U₄O₈Br₃Cl, 2D slab | r²SCAN | largest spin moment on one atom 0.857 μB | energy of mixing from UO2Br and UO2Cl as such sheets -2.361 meV/atom
Cr₂GaC (R3m), (11-20) slab, 4.2 Å thick | PBEsol (remark: doubtful: differences from other cells or methods may come from unequal k-meshes, smearings or other settings) | largest spin moment on one atom 1.274 μB
KFeO2 (I-42d) | r²SCAN | largest spin moment on one atom 3.645 μB [measured: KFeO2 (Pbca): ordered moment 3.91 μB (for Fe, neutron powder diffraction)]
NiSO₄ (Cmcm) | PBEsol (remark: not the ground state) | largest spin moment on one atom 1.626 μB [measured: ordered moment 2.1 μB (CrVO4 type, for Ni, neutron diffraction)]
double perovskite Ca₂FeSbO₆ | PBEsol (remark: not the ground state) | largest spin moment on one atom 3.892 μB
CsFeMo₂O₈ (P-3) | AM05 (remark: not the ground state) | largest spin moment on one atom 3.982 μB
NaSr₃RuO₆ (R-3c) | PBEsol (remark: not the ground state) | largest spin moment on one atom 1.622 μB
hexagonal TbH3O3 (P63/m), (0001) surface, 3.5 Å film | HSE06 | largest spin moment on one atom 5.881 μB
Mn3Si2Te6 (P-31c) | r²SCAN (remark: not the ground state) | largest spin moment on one atom 4.625 μB [measured: ordered moment 4.2 μB (single crystal, for Mn, 4 K, single-crystal neutron diffraction)]
BaSrCrO₄ (P2₁/m), (010) slab, 8.7 Å thick | HSE06 | largest spin moment on one atom 1.614 μB
BaSrSe₂O₆ (R-3), Sb_Se, 1 out of 8 | PBEsol (remark: doubtful: the result may have an error that comes from the set-up or the analysis) | largest spin moment on one atom 0.141 μB
RbCl (R3m), S_Cl (site 2 of 2), dopant: S, 12.5% | rMGGAC (remark: doubtful: differences from other cells or methods may come from unequal k-meshes, smearings or other settings) | largest spin moment on one atom 0.526 μB
GdAlO3 perovskite (Pnma), (100) surface, 10.6 Å film | EV93 | largest spin moment on one atom 6.758 μB
SrHfO₃ (R-3c), V_Hf⁰, 30-atom supercell | r²SCAN (remark: doubtful: the cell's symmetry or starting geometry may have kept it from a lower structure) | largest spin moment on one atom 0.541 μB
4H-SiC (P6₃mc), Ag_Si (site 1 of 2), 1 out of 16 | TPSS | largest spin moment on one atom 0.185 μB
TiCo₂Si, (110)-oriented film, thickness ≈ 8 Å, Ni substituted for the outermost Co | r²SCAN (remark: doubtful) | largest spin moment on one atom 1.187 μB
KAgReCl₆ (P312) | AM05 | largest spin moment on one atom 2.271 μB
hexagonal La2O3 (P-3m1), Si substituting for O (6-fold site), 11.1% Si | PBEsol (remark: doubtful: two programs disagree under PBEsol) | largest spin moment on one atom 0.828 μB
Pd₃Ni (P4/mmm) | HISS (remark: doubtful: the run may have ended in a false, metastable or unconverged electronic or spin state) | largest spin moment on one atom 1.460 μB
Rb₉BaCu₂Sb₄ (Cm), pair in the close arrangement | LDA | largest spin moment on one atom 0.000 μB
orthorhombic BaSi₂, F_Si (site 1 of 3), dopant: F, 3.12% | PBEsol (remark: doubtful: the result may have an error that comes from the set-up or the analysis) | largest spin moment on one atom 0.092 μB
CsLiCu2Br4 (I222), neutral Cu vacancy, 32-atom cell | PBEsol | largest spin moment on one atom 0.345 μB
Co₄PtNi₄ (I4/mmm), (110) slab, 21.2 Å thick | r2SCAN+rVV10 | largest spin moment on one atom 2.164 μB
CsCl-type ScCo, (110) slab, 6.5 Å thick | r²SCAN | largest spin moment on one atom 1.445 μB
GdTlS₂ (R-3m) | PBEsol | largest spin moment on one atom 6.922 μB
BaCaMnCoO₅ (I4/mmm) | HSE06 | largest spin moment on one atom 3.494 μB
LaNbO₄ (I4₁/a), Re_Nb, 1 out of 8 | r²SCAN (remark: doubtful) | largest spin moment on one atom 0.930 μB
SrGeV₂O₈ (P-3), v_O⁰ (1-fold site), 36-atom supercell | r²SCAN (remark: doubtful) | largest spin moment on one atom 1.066 μB
zircon-type EuCrO₄, (110) slab, 10.3 Å thick | HISS | largest spin moment on one atom 5.964 μB
NaReF₆ (Fm-3m), (110) slab, 8.9 Å thick | HSE06 | largest spin moment on one atom 1.138 μB
VSnSSe₃ (Pm), 2D slab, 2-layer slab | r2SCAN+D3(BJ) (remark: doubtful: the cells may differ in a second way, such as a distortion that only some of them made, so their differences needn't come from the stated change) | largest spin moment on one atom 1.382 μB
SrAgCrSe₃ (P2₁/m) | TPSS | largest spin moment on one atom 3.054 μB